Computed values

SCAN run on Ga1 In3 Sb4 (I-42m, no. 121) (remark: doubtful: it includes the strain energy of another functional's geometry) finished: formation energy = -0.17 eV per atom
SevenNet-l3i5 (machine-learned potential) run on Cs1 La1 S2 (P63/mmc, no. 194) finished: volume = 33.2 Å³ per atom
r2SCAN run on NaHgSbSe4 (I-4), on the lattice of NaHgSbS4 finished: theoretical smallest direct gap = 1.453 eV
r²SCAN+D3(BJ) run on Mg1 O4 (P2/m, no. 10) (remark: doubtful: the cell is unstable against strain in DFT) finished: shear modulus (Hill average) = 19.31 GPa, Young's modulus (Hill average) = 49.97 GPa, Poisson's ratio (Hill average) = 0.294, longitudinal speed of sound in a polycrystal = 5.124 km/s, transverse speed of sound in a polycrystal = 2.770 km/s, elastic Debye temperature = 406.0 K
PBEsol run on scheelite-type AgTcO4 (I41/a, no. 88) finished: bulk modulus = 51 GPa
MACE-MPA-0 (machine-learned potential) run on CaCdZn3Se5 (Imm2) (remark: without LO-TO splitting) finished: highest zone-center phonon frequency = 254 cm⁻¹
LDA run on Al1 P1 Se1 Zn1 (R3m, no. 160) finished: mean electron effective mass = 0.13 electron masses
MACE-MPA-0 (machine-learned potential) run on ScZrZn4Ga2 (P-6m2) finished: bulk modulus = 83 GPa
optB88-vdW run on B6 Sc1 Ti2 (P6/mmm, no. 191) finished: density of states within about 0.2 eV of the Fermi level = 0.200 states/eV per atom
r2SCAN run on Ca1 I1 N1 Sr1 (P-3m1, no. 164), (0001) in-plane biaxial strain of -1% finished: theoretical band gap = 2.44 eV
PBEsol run on Ag1 Au1 Ca6 In4 (I4/mmm, no. 139) finished: volume = 26.0 Å³ per atom
r2SCAN run on In2 O6 Sn1 Zn1 (R3, no. 146) finished: static dielectric constant = 13.3
PET-OMat-S+D3(BJ) (machine-learned potential) run on B4 C1 Cl6 O1 (R3m, no. 160), 1.5 GPa finished: volume = 19.3 Å³ per atom [experimental value: B4 C1 Cl6 O1 (R3m) at ambient pressure: volume 22.69 Å³/atom (292 K, diffraction)]
r2SCAN run on Li1 Na1 O3 Sn1 (C2, no. 5) (remark: doubtful) finished: hole mass (harmonic mean over directions) = 2.778 m_e
HSE06 run on Al1 Hf4 Pb1 (I422, no. 97) finished: density of states within about 0.4 eV of the Fermi level = 0.451 states/eV per atom
PBEsol run on CaZrCl6 (Fm-3m) finished: static dielectric constant = 9.2
OFR2 run on Be1 S2 Zn1 (Pmn21, no. 31) finished: energy relative to the P-4m2 structure = -6.66 meV/atom
HSE06 run on Ba1 Cu2 Si1 (R-3m, no. 166) finished: bulk modulus = 58 GPa
N12-SX run on Li2SrSnTe2Se2 (Fmm2) finished: theoretical band gap = 1.75 eV
PBEsol run on Al2 As5 In3 (R3m, no. 160), +1.5% [0001] uniaxial strain finished: energy relative to the unstrained cell = 1.851 meV/atom, uniaxial stress, positive in tension = 1.528 GPa
r2SCAN run on Ca3S2Se (P-3m1) finished: volume = 24.2 Å³ per atom
PBEsol run on Cd1 Y1 Zn4 (P6/mmm, no. 191) finished: bulk modulus = 78 GPa
r2SCAN run on Ga1 In1 O4 Zn1 (R3m, no. 160), +0.75% [1-100] uniaxial strain finished: mean transverse strain = -0.261 %
MACE-MPA-0 (machine-learned potential) run on Al1 O6 V3 (R3, no. 146) (remark: not the ground state) finished: lowest optical phonon at the zone centre (negative if imaginary) = 161.3 cm⁻¹